Calculated properties

Experiment gives MnSnO3 (R-3) a = 5.359, c = 14.505 Å (diffraction). Within r²SCAN, ilmenite-type MnSnO₃ (No. 148) is found to have a unit-cell edge length a of 5.370 Å, a lattice parameter c of 14.50 Å, a density of 6.101 g/cm^3, an average nearest-neighbor distance of 2.062 Å, a shortest center-to-vertex distance in the Mn coordination polyhedron of 2.118 Å and a longest Mn–X distance (X = first-shell neighbor) of 2.327 Å.

Measurements on LiNbO3 (trigonal, R3c) find a band gap of 4.0 eV. LiNbO₃ (No. 127) was studied in HSE06@PBE, where its calculated VBM–CBM gap equals 3.61 eV.

Within LAK, PbCdTe2 (P4/mmm) is found to have a Fermi-surface average of v_F of 4.740 10⁵ m/s.

TaW2Mo (Pmmm) was studied in GGA-PBE, where its average volume per atom equals 16.5 Å³ per atom.

Ga₂AlP₃ (No. 156) (-1.2% uniaxial strain along [1-100]) was studied in GGA-PBEsol, where its strain energy per atom equals 1.206 meV atom⁻¹ and its uniaxial stress (tension positive) equals -1.587 GPa.

Within PBE+D3(BJ), ReMo₃S₈ (No. 44) is found to have a heat of formation of -0.86 eV atom⁻¹.

Mn₂FeCo (No. 123) (+2% uniaxial strain along [001], other dimensions held) was studied in MEAM (force field), where its strain energy per atom equals 3.052 meV atom⁻¹ and its uniaxial stress (tension positive) equals 4.066 GPa.

NiV₂S₄ (No. 12) (+1.12% shear strain between [100] and [010]) was studied in GGA-PBE, where its density of states within about 0.2 eV of the Fermi energy equals 0.784 states/eV per atom, its strain energy per atom equals 0.239 meV atom⁻¹ and its shear stress equals 0.467 GPa.

Within r²SCAN, Ge2SbGaS5 (P3m1) is found to have a calculated VBM–CBM gap of 0.27 eV.

ZrSiTe (P4/nmm) (+1% biaxial strain in the (100) plane) was studied in r2SCAN+rVV10, where its strain energy per atom equals 1.785 meV atom⁻¹ and its average in-plane normal stress (+ tensile, − compressive) equals 1.272 GPa.

MgTi2O4 (Fd-3m) (+2% biaxial strain in the (001) plane) was studied in GGA-PBEsol, where its magnetic moment per atom equals 0.04 μB/atom.

HfTa₂Nb₂C₅ (No. 8) (+1.6% biaxial strain in the (001) plane, other dimensions held) was studied in GGA-PBEsol (remark: doubtful), where its strain energy per atom equals 13.67 meV atom⁻¹.

CsSbP2 (Fd-3m) was studied in LDA, where its heat of formation equals 0.54 eV atom⁻¹.

Within rSCAN, Ga₆SbPSe₄ (No. 12) (remark: doubtful: it includes the strain energy of another functional's geometry) is found to have a heat of formation of -0.31 eV atom⁻¹.

MgSn₃O₄ (No. 8) was studied in PBE+D3(BJ), where its electron band mass equals 0.37 m_e.

Within GGA-PBE, Zr₄CN₃ (No. 221) is found to have a density of states within about 0.2 eV of the Fermi energy of 0.298 states/eV per atom.